Calculations on NbVO4 (space group Pmn21) (+1.5% uniaxial strain along [010]) with PBEsol yield a mean atomic volume of 11 Å³/atom.

Calculations on Be₄La₂YScO₁₀ (space group No. 1) (-3% [001] uniaxial strain) with PET-OMat-S (machine-learned potential) yield a mean atomic volume of 11 Å³/atom.

With EAM (force field), we obtain for NiCu₂Al (space group No. 65) (remark: doubtful: it relaxed to a cell whose proportions differ from the given one's by over 8%) a mean atomic volume of 13 Å³/atom.

As measured, unstrained ZnSiO3 (C2/c) has a volume of 11.05 Å³/atom (diffraction). Calculations on ZnSiO₃ (zinc metasilicate) (space group No. 155) (+3.6% [0001] uniaxial strain) with SevenNet-0 (machine-learned potential) yield a mean atomic volume of 9 Å³/atom.